CuGa4AlTe8 (space group P-42m) was studied in HSE06 hybrid DFT, where its theoretical band gap equals 1.07 eV.
NaAlSiO<sub>4</sub> (space group #82) (on the lattice of AgAlSiO4) was studied in DFT-LDA, where its theoretical band gap equals 4.76 eV.
YTaIr<sub>2</sub>Sb<sub>2</sub> (space group #31) was studied in r2SCAN meta-GGA, where its theoretical lowest direct bandgap equals 1.380 eV.
When Fe3Si (Fm-3m) is measured, the C12 is 156 GPa (single crystal, 293 K, ultrasonic), the C44 is 135.55 GPa (DO3) and the ordered moment is 1.2 μB (for Fe). gupeiite (Fe<sub>3</sub>Si) was studied in DFT (PBEsol), where its elastic constant C<sub>12</sub> equals 186.2 GPa, its elastic constant C<sub>44</sub> equals 163.7 GPa, its largest local magnetic moment (spin contribution) equals 2.482 μ_B and its ν<sub>VRH</sub> equals 0.290.
CsUTiTe<sub>5</sub> (space group #51) (+1.6% biaxial strain in the (001) plane) was studied in SevenNet-l3i5 (machine-learned potential), where its average volume per atom equals 35.9 Å^3/atom.
Within r2SCAN meta-GGA, RbZnCO3F (space group P-6m2) is found to have a crystal density of 4.092 g cm⁻³, an average distance from each atom to its closest neighbor of 1.727 angstrom, a length of lattice vector a of 5.015 angstrom, a c of 4.283 angstrom and a ⟨d<sub>NN</sub>⟩ (Zn site, 8-fold coordination) of 2.420 angstrom.
half-Heusler YNiSb (+1.6% biaxial strain in the (001) plane) was studied in DFT (PBEsol), where its strain-induced change in total energy equals 6.718 meV/atom.
Within RPA@r2SCAN, Cu2Ag (space group P63/mmc) is found to have a formation enthalpy of 0.14 eV/atom.
MnCoP (space group #129) was studied in RPA@PBEsol (remark: doubtful: it includes the strain energy of another functional's geometry), where its formation enthalpy equals -0.49 eV/atom.
Within DFT (PBEsol), PdCo3GeSi3 (space group R3) (at 10 GPa) is found to have a theoretical band gap of 0.00 eV.
Within r2SCAN+SOC, LaAlC (space group #63) (remark: doubtful: it includes the strain energy of another functional's geometry) is found to have a formation enthalpy of -0.37 eV/atom.
Within PBEsol+SOC, Co<sub>6</sub>PdGe<sub>4</sub> (space group #156) is found to have a net magnetization of 0.29 μ_B/atom.
Within r2SCAN+D3(BJ), WSnS<sub>4</sub> (space group #59) is found to have an average volume per atom of 20.8 Å^3/atom.
Cd<sub>3</sub>In (space group #221) (+2.4% biaxial strain in the (001) plane) was studied in HSE06 hybrid DFT, where its average DOS within approximately ±0.2 eV of the Fermi level equals 0.304 states/eV per atom and its ⟨v<sub>F</sub>⟩ equals 15.86 10⁵ m/s.
Cu<sub>2</sub>CdSiS<sub>2</sub>Se<sub>2</sub> (space group #5) was studied in PBEsol+D3, where its hole eff. mass (directional harmonic avg.) equals 0.343 m_e.
La<sub>2</sub>RhGa<sub>4</sub>Ge<sub>2</sub> (space group #139) was studied in r2SCAN meta-GGA, where its crystal density equals 7.004 g cm⁻³, its average distance from each atom to its closest neighbor equals 2.747 angstrom, its length of lattice vector a equals 4.369 angstrom, its c equals 20.00 angstrom and its ⟨d<sub>NN</sub>⟩ (Ga site, 11-fold coordination) equals 2.919 angstrom.
PbSnMgTe<sub>3</sub> (space group #44) (+3% biaxial strain in the (100) plane, other dimensions held) was studied in HSE06 hybrid DFT, where its theoretical band gap equals 0.46 eV.
LiCa<sub>2</sub>CuO<sub>4</sub> (space group #123) was studied in MACE-MPA-0 (machine-learned potential), where its formation enthalpy equals -2.15 eV/atom.
In<sub>3</sub>AuSb<sub>4</sub> (space group #123) was studied in PET-MAD-S 1.6 (machine-learned potential), where its average volume per atom equals 26.9 Å^3/atom.
Within optB86b-vdW+U+SOC, UNCl (space group #129) (+2% uniaxial strain along [001]) is found to have a net magnetization of 0.50 μ_B/atom.
Within rVV10, COTe (space group #160) is found to have a bulk modulus B of 9 GPa.
Measurements on unstrained Co2B (I4/mcm) find a saturation moment per atom of 0.5222 μB (single crystal, easy-axis spontaneous magnetization from Arrott-Belov plots). Within r2SCAN-L, Co<sub>2</sub>B (space group #194) (on the lattice of Pt2B) is found to have a net magnetization of 0.83 μ_B/atom.
In the lab, Mn3Sn (P63/mmc) shows an ordered moment of 3 μB (for Mn, by neutron diffraction). Within r2SCAN+rVV10, Mn<sub>3</sub>Sn (space group #225) (remark: not the ground state) is found to have an average DOS within approximately ±0.2 eV of the Fermi level of 0.777 states/eV per atom, a ⟨v<sub>F</sub>⟩ of 3.871 10⁵ m/s, a spin polarisation near the Fermi level of -53.97 %, a largest local magnetic moment (spin contribution) of 3.920 μ_B and an energy difference ΔE with respect to the P63/mmc phase of 109.1 meV/atom.
Zr2TiV6Mn3 (space group Immm) (-1% uniaxial strain along [001]) was studied in r2SCAN+rVV10, where its theoretical band gap equals 0.00 eV.
Within HSE06 hybrid DFT, RuPd5 (space group C2/m) is found to have a theoretical band gap of 0.00 eV.
Within PET-OMat-S (machine-learned potential), MgHCl (space group #194) (+0.75% biaxial strain in the (11-20) plane) is found to have a strain-induced change in total energy of 0.319 meV/atom and a mean in-plane stress (negative in compression) of 0.352 GPa.
In<sub>3</sub>PtAu<sub>2</sub> (space group #123) was studied in OFR2, where its average volume per atom equals 19.1 Å^3/atom.
Cr<sub>6</sub>AgSe<sub>8</sub> (space group #148) was studied in r2SCAN meta-GGA, where its crystal density equals 6.352 g cm⁻³, its average distance from each atom to its closest neighbor equals 2.404 angstrom, its length of lattice vector a equals 9.343 angstrom, its c equals 10.91 angstrom and its ⟨d<sub>NN</sub>⟩ (Cr site, 9-fold coordination) equals 2.472 angstrom.
CuBaOH (space group #129) was studied in HSE06 hybrid DFT (remark: doubtful: it includes the strain energy of another functional's geometry), where its formation enthalpy equals -1.18 eV/atom.
Within PET-MAD-S 1.6+D3(BJ) (machine-learned potential), SiI<sub>3</sub>At (space group #31) is found to have an average volume per atom of 43.3 Å^3/atom.
Within r2SCAN meta-GGA, Ta4Cr2C3 (space group P3m1) is found to have an elastic constant C<sub>44</sub> of 106.0 GPa, a ν<sub>VRH</sub> of 0.273, an aggregate compressional wave velocity V<sub>P</sub> of 5.912 km/s, a polycrystalline transverse sound velocity of 3.304 km/s and a Debye temperature from elastic wave velocities of 472.1 K.
V<sub>6</sub>RhPd (space group #200) was studied in r2SCAN meta-GGA, where its formation enthalpy equals -0.25 eV/atom.